First-principles data

NaRh$_{2}$NbO$_{6}$ in P$\bar{3}$1m, No. 162 | DFT (r2SCAN) | average volume per atom: 14.3 Å³/atom
MnGeS$_{3}$ in C222$_{1}$, No. 20 | DFT (r2SCAN) | net spin moment: 0.00 Bohr magnetons per atom
Li5Fe3O8 in C2/m, double counting: following, bands: pbesol, kelvin: 600 | PBEsol+DMFT at 600 K, paramagnetic | DMFT band gap in the paramagnetic phase: 0.7 eV | largest PM-state long-lived site magnetic moment along one axis calculated with DMFT: 4.62 μB | largest DMFT instantaneous local moment m$_{inst}$ along the spin quantisation axis: 4.66 μB
MnFe3In4O12 in P63/mmc | r2SCAN+U | average volume per atom: 11.8 Å³/atom
(041) Ti$_{2}$TaO$_{2}$N$_{3}$ surface in Cmcm, No. 63 | DFT (r2SCAN) | surface formation energy: 1.18 J m-2
Li4Zn7CoMo8Re4O48 in R3m | r2SCAN+U | mass density: 1.64 g cm⁻³ | signed distance to the hull of all other phases (positive above): 124 meV atom⁻¹
CaCeEuYBi2Au2O12 in P1 | DFT (r2SCAN) | formation energy from the elements: -2.14 eV/atom
Sr2CoTeSe5 in P1 | DFT (r2SCAN) | mass density: 4.98 g cm⁻³ | signed distance to the hull of all other phases (positive above): 64 meV atom⁻¹ | crystal binding energy relative to isolated atoms: 3.69 eV/atom | DOS at E$_{F}$: 0.16 per eV per atom
SiTe4 in C2/m, no spin | r2SCAN+rVV10 | average volume per atom: 33.1 Å³/atom
FePd$_{6}$Au in I4$_{1}$/amd, No. 141 | DFT (r2SCAN) | highest magnetic moment on any atom: 3.63 μB | J$_{s}$: 0.49 T | absolute spin polarisation at the Fermi level: 57 % | lowest energy among non-FM spin configurations, referenced to FM: 38 meV per magnetic atom
Cr2SnTe5 in C2/m | r2SCAN+rVV10 (remark: the magnetic order is undecided) | highest magnetic moment on any atom: 3.24 μB | J$_{s}$: 0.00 T | absolute spin polarisation at the Fermi level: 0.00 % | lowest energy among non-FM spin configurations, referenced to FM: -3 meV per magnetic atom
SbSiSe4 in C2/m, no spin | r2SCAN+rVV10 | formation energy from the elements: -0.27 eV/atom
(NO$_{2}$)$_{2}$Zr$_{4}$(NO$_{3}$)(PO$_{4}$)$_{2}$(OH)F$_{10}$ in P1, No. 1 | HSEsol | computed E$_{g}$ (direct): 4.23 eV | computed E$_{gap}$ with SO coupling: 4.23 eV | mass density: 2.30 g cm⁻³ | signed distance to the hull of all other phases (positive above): 68 meV atom⁻¹
Mn$_{2}$Ga$_{2}$Al$_{2}$Te$_{7}$Se in Pm, No. 6 | r2SCAN+rVV10 | net spin moment: 0.00 Bohr magnetons per atom
YCu$_{5}$O$_{4}$ in P2/c, No. 13 | DFT (r2SCAN) | mass density: 5.77 g cm⁻³ | signed distance to the hull of all other phases (positive above): 44 meV atom⁻¹ | crystal binding energy relative to isolated atoms: 4.80 eV/atom
(0001) TiTa$_{4}$C$_{4}$As surface in P6$_{3}$/mmc, No. 194 | DFT (r2SCAN) | workfunction: 5.32 eV
(111) MnCo$_{2}$As surface in Fm$\bar{3}$m, No. 225 | DFT (r2SCAN) | surface formation energy: 1.80 J m-2
Na$_{3}$CdBiO in Cmcm, No. 63 | r2SCAN+rVV10 | mass density: 5.19 g cm⁻³ | crystal binding energy relative to isolated atoms: 2.51 eV/atom | DOS at E$_{F}$: 0.009 per eV per atom
calcite-type iron borate | r2SCAN+U+rVV10 | shear modulus of elasticity: 105 GPa | Young's modulus: 269 GPa; vs observed: shear modulus 115.1 GPa (trigonal, 298 K, Hill average of single-crystal stiffnesses, Brillouin scattering)
ZnInHfN$_{3}$ in Cmc2$_{1}$, No. 36 | DFT (r2SCAN) | formation energy from the elements: -0.73 eV/atom
MoCu$_{6}$ in P2$_{1}$/m, No. 11, without spin polarization | DFT (r2SCAN) | average volume per atom: 12.2 Å³/atom
LiFe(SO$_{4}$)F (lithium iron fluorosulfate) in P1, No. 1 | r2SCAN+U | formation energy from the elements: -2.01 eV/atom
Hg2Ru2O7 in Fd-3m | HSE06+D3 | average volume per atom: 11.8 Å³/atom; vs observed: volume 12.06 Å³/atom (293 K, diffraction)
CuF2MgO in Pnnm, #58 | DFT (r2SCAN) (remark: the magnetic order is undecided) | net spin moment: 0.00 Bohr magnetons per atom